Calculated properties

When TaW3Te8 (P-6m2) is calculated with HSE, the theoretical band gap is 0.00 eV.
We ran r²SCAN on NiAuPd3Ag (#187) and found that its theoretical band gap is 0.00 eV.
When Mn2AlGa (#123) is calculated with HSE, the theoretical band gap is 0.00 eV.
We ran HSE on Na2ZnSiSe4 (#82) (external pressure of 6 GPa) and found that its theoretical band gap is 3.29 eV.
When WReS2Te2 (#8) is calculated with HSE06+D3(BJ), the theoretical band gap is 0.00 eV.
When URhAl (P-62m) (+2.25% uniaxial strain along [0001], other dimensions held) is calculated with r²SCAN, the theoretical band gap is 0.00 eV. In experiments on unstrained URhAl (P-62m), the band gap is 0 eV (a metal, no gap).
When Ba2AsBr (#166) is calculated with HSE, the theoretical band gap is 1.90 eV.
When Zr4Pt4SnGeSi2 (#6) (under uniaxial strain of +1.2% in the [001] direction) is calculated with GGA-PBEsol, the theoretical band gap is 1.12 eV.